Simulation summary

[HSE06@PBE] PbS, freestanding sheet, at the lattice parameters of SnS: theoretical min. direct gap = 2.023 eV
[DFT-PBE] baddeleyite-type TaNO, [001] axis strained uniaxially by -1.2%: theoretical min. direct gap = 2.105 eV [measured: unstrained TaNO (P21/c): smallest direct gap = 2.67 eV (powder, optical)]